Computed values

orthorhombic NaTaO3 (Pnma) by DFT (r2SCAN) => formation energy -2.90 eV per atom [observed: formation enthalpy = -1378 kJ/mol, or -2.856 eV/atom (orthorhombic perovskite, powder, 298 K, oxide melt solution calorimetry with thermochemical cycle)]
SrEuCl2F2 (P4mm) by DFT (r2SCAN) => formation energy -3.56 eV per atom
AmIn (P4/mmm, No. 123) by DFT (r2SCAN) => formation energy -0.46 eV per atom
NaOH·3H2O (Cmc21) by r²SCAN+rVV10 => formation energy -1.17 eV per atom
BaMgSnS4 (I-4) by r²SCAN+rVV10 => formation energy -1.41 eV per atom
RbLiAl2Se4 (Cc, No. 9) by HSEsol => formation energy -1.22 eV per atom
A-type lanthanum oxide by DFT (PBE) => formation energy -3.39 eV per atom [observed: formation enthalpy = -1793 kJ/mol (trigonal)]
BaZn(CO3)2 (P21/m, No. 11) by r²SCANh => formation energy -1.99 eV per atom
ZrCo4P2 (P42/mnm, No. 136), spin-unpolarized by DFT (r2SCAN) => formation energy -0.64 eV per atom
GdLuO3 (Cm, No. 8) by DFT (r2SCAN) => formation energy -3.77 eV per atom
Li2MnS2 (Ibam, No. 72) by DFT (PBE) => formation energy -1.04 eV per atom
CuMn3Se4 (I-42m, No. 121) by r²SCAN+rVV10 => formation energy -0.69 eV per atom